DFT results

Within LDA, orthorhombic YbCl2 (Pbca, no. 61) is found to have an atomic volume of 22.5 Å3/atom. Measurements on YbCl2 (Pbca) find a volume of 25.61 Å³/atom (diffraction). monoclinic Hg3Se2Br2 (C2/m, no. 12) was studied in AM05, where its atomic volume equals 30.6 Å3/atom. In experiments on Hg3Se2Br2 (C2/m), the volume is 28.79 Å³/atom (diffraction).